DFT results

| Crystal | Symmetry | System | Theory | Remark | Magnetic moment [μB per atom] | experimental value |
|---|---|---|---|---|---|---|
| trigonal VNb$_2$CN$_2$ | P$\bar{3}$m1 | - | r2SCAN | - | 0.30 | - |
| Hg2CuTi-type Mn$_2$CoGe | - | +1% strain along [001], no Poisson relaxation | SCAN | doubtful | 0.75 | unstrained Mn2CoGe (F-43m): saturation moment per atom = 0.7475 μB (polycrystal, 5 K, SQUID) |
| orthorhombic LiMnSiO$_4$ | P2$_1$2$_1$2$_1$ | - | r2SCAN | - | 0.57 | - |
| hexagonal MoVS$_4$ | P$\bar{6}$m2 | - | LDA | - | 0.00 | - |
| hexagonal Cr$_2$PSb | P$\bar{6}$m2 | - | PBE | not the ground state | 1.15 | - |
| Fe5NiO8 | R-3m | +0.5% biaxial strain in the (0001) plane | PBE | not the ground state; doubtful | 1.61 | - |
| La2TiFeO6 | R-3 | -2% biaxial strain in the (0001) plane | PBEsol | - | 0.40 | - |
| orthorhombic BaCoSO | Cmcm | - | RPBE | - | 0.75 | - |
| cubic KLaNbRuO$_6$ | F$\bar{4}$3m | - | PBEsol | - | 0.06 | - |
| tetragonal CeIrSi$_3$ | I4mm | - | PBE | - | 0.09 | - |
| trigonal Ti$_2$CrCN$_2$ | P$\bar{3}$m1 | -2.25% equibiaxial strain in (11$\bar{2}$0) | r2SCAN+rVV10 | - | 0.39 | - |
| tetragonal FePtPd$_6$ | P4/mmm | - | LDA | - | 0.59 | - |
| orthorhombic MnFe$_3$Ni$_3$Co | Pmm2 | - | PBEsol | - | 1.71 | - |
| tetragonal CoNiAl$_2$ | P4/mmm | -2.4% equibiaxial strain in (110) | PBEsol | - | 0.00 | - |
| tetragonal Ni$_7$Au | P4/mmm | -3% equibiaxial strain in (001) | PBE | - | 0.50 | - |
| hexagonal Li$_5$Ni$_9$As$_7$ | P$\bar{6}$ | - | PBE | - | 0.00 | - |